DFT results

DFT (r2SCAN) run on zinc diarsenide in P21/c, B atom occupying a Zn lattice site (site 1 of 2), substitution level 1/16 finished: unit-cell edge length a = 9.182 Å, b-axis lattice constant = 7.624 Å, c-axis length = 8.023 Å, doped-site bond distance d_avg, averaged over the 4 nearest neighbours = 2.171 Å, change in cell volume per atom = -1.766 %
DFT (LDA) run on AlSiO3 in P-31m finished: calculated energy gap = 5.14 eV
HISS run on Mo5Ge3C in P63/mcm finished: DOS within ~0.4 eV of E_F = 0.476 states/eV per atom
DFT (LDA) run on alpha-vanadium pentoxide(100) surface, thickness t = 7.1 Å (remark: doubtful: it includes the strain energy of another functional's geometry) finished: specific surface energy = 0.65 J/m²
DFT-PBEsol run on Ti2RhSi2(001) surface in C2/m, thickness t = 7.9 Å finished: vacuum work function = 3.90 eV
SevenNet-l3i5 (machine-learned potential) run on Rb5NaO2Te in P4/mmm, neutral Te on the Na site, 36-atom cell, chemical potentials of the pure elements finished: energy of formation = -0.54 eV
DFT (r2SCAN) run on In3Se4 in R-3m, Sb atom occupying an In lattice site (6-fold site), substitution level 1/12 (remark: doubtful: it includes the strain energy of another functional's geometry) finished: ΔE_sub = 1.39 eV
DFT (r2SCAN) run on BaGa3, (10-11)-oriented slab, t ≈ 7 Å, outermost Ga atoms replaced with Al finished: vacuum work function = 3.58 eV
MS0 run on SrRh2Bi2 in P21/m, (010) surface, 9.5 Å film finished: DOS within ~0.2 eV of E_F = 0.647 states/eV per atom
HISS run on ScBi2SbSe6, As substituting for Se (site 2 of 6) in a sheet, 1 in 24 (remark: doubtful) finished: EA = 6.12 eV
DFT (LDA) run on Bi2Sn3As6 in Cm, In substituting for Sn (site 1 of 3), 1 in 9 finished: DOS within ~0.4 eV of E_F = 0.281 states/eV per atom
DFT (r2SCAN) run on MgCu5 in F-43m finished: unit-cell edge length a = 6.782 Å
DFT (LDA) run on ZrSn3SSe7 in P1, Cl atom occupying a Se lattice site (site 1 of 7), substitution level 1/14 (remark: doubtful) finished: net μ_spin per cell = 0.000 μ_B, max. atomic spin moment m_s = 0.000 μ_B
optB88-vdW run on TaSn4Se10 in P-3m1, neutral Se-site vacancy (site 5 of 5), simulation box of 45 atoms (remark: doubtful: the cells may differ in a second way, such as a distortion that only some of them made, so their differences needn't come from the stated change) finished: DOS within ~0.4 eV of E_F = 0.185 states/eV per atom
MACE-MPA-0 (machine-learned potential) run on vanadium monosulfide(11-20) surface in P-6m2, thickness t = 10.9 Å finished: specific surface energy = 0.93 J/m²
hybrid DFT (HSE06) run on RbKMnF6(110) surface in F-43m, thickness t = 11.8 Å finished: max. atomic spin moment m_s = 2.658 μ_B
DFT (r2SCAN) run on Hf2Ni4ZnIn, (10-10)-oriented slab, with a thickness of about 7 Å finished: vacuum work function = 3.98 eV
BLYP run on ZrMoSi(100) surface in Pnma, thickness t = 3.5 Å finished: vacuum work function = 2.46 eV
DFT (r2SCAN) run on hafnium triselenide in P21/m, Co atom occupying a Se lattice site (site 1 of 3), substitution level 1/24 (remark: doubtful: it includes the strain energy of another functional's geometry) finished: ΔE_sub = 0.96 eV
DFT (r2SCAN) run on Ra2AuO3(001) surface in Immm, thickness t = 20.1 Å (remark: doubtful) finished: specific surface energy = 0.52 J/m²
DFT-PBEsol run on barium thioaluminate, (100)-oriented slab, ~8 Å thick, indexed on the ordered crystal's axes, outermost S replaced by Te finished: EA = 3.25 eV
PET-MAD-S 1.6 (machine-learned potential) run on RhPt in P4/nmm, (001) surface, 7.7 Å film finished: specific surface energy = 1.71 J/m²
DFT (r2SCAN) run on RhCo5Ni2 in Pmmn finished: DOS within ~0.4 eV of E_F = 0.710 states/eV per atom, spin polarization around the Fermi energy = -63.74 %, max. atomic spin moment m_s = 1.963 μ_B
PET-OMat-S (machine-learned potential) run on YCrO4 in I41/amd finished: atomic volume = 13.5 Å3/atom; vs expt.: volume 13.17 Å³/atom (diffraction)
DFT (r2SCAN) run on VOF3, neutral O vacancy in a sheet, 40-atom cell, from the pure elements finished: energy of formation = 2.41 eV
DFT-PBEsol run on MgAu8Ga2 in P-1, neutral Ga-on-Au antisite (site 4 of 4), 33-atom cell, from the pure elements finished: energy of formation = 0.09 eV
hybrid DFT (HSE06) run on HfPd2Cu(110) surface in P4/mmm, thickness t = 9.4 Å (remark: doubtful) finished: DOS within ~0.2 eV of E_F = 0.311 states/eV per atom
DFT (r2SCAN) run on ullmannite-type IrSbSe in P213 finished: atomic volume = 20.1 Å3/atom
DFT (r2SCAN) run on NbCoAl in Amm2 finished: unit-cell edge length a = 7.908 Å, b-axis lattice constant = 4.996 Å, c-axis length = 8.424 Å
DFT (LDA) run on Tl3AsSe2S in Cm (remark: doubtful: it includes the strain energy of another functional's geometry) finished: E_form = -0.22 eV/atom
DFT (LDA) run on Sc5GeTe4 in I4/m finished: calculated energy gap = 0.00 eV
HISS run on HfPtGe(10-10) surface in P-62m, thickness t = 17.4 Å finished: calculated energy gap = 0.00 eV